Compound  Symmetry  measured  Method  Result
Ac2IrHg  Fm-3m  -  r2SCAN  heat of formation -0.49 eV atom⁻¹
CaSb2S4  R-3m  -  r2SCAN  electron band mass 0.34 m_e
Zr3CdN  Pm-3m  -  r2SCAN+rVV10  V/N 18.0 Å³/atom
SrMg2Pd2  I4/mmm  -  r2SCAN  calculated energy gap 0.00 eV
anatase TiO2  I41/amd  electronic permittivity = 6.25 (anatase, single crystal, from square of refractive index)  r2SCAN with independent particles and G0W0's gap  high-frequency dielectric constant ε_∞ in the independent-particle approximation 5.24
BaInSn  P-6m2  -  r2SCAN  calculated energy gap 0.00 eV
Mg(N3)2  Pnnm  -  r2SCAN  high-frequency relative permittivity 2.62; lowest zone-center optical phonon frequency 29 cm^-1; highest Γ-point phonon frequency including LO–TO splitting 2324 cm^-1
MgZn3S4  P-43m  Zn0.75Mg0.25S (alloy, P63mc): band gap = 3.95 eV (film, 300 K, optical transmission)  HSE06  calculated energy gap 3.58 eV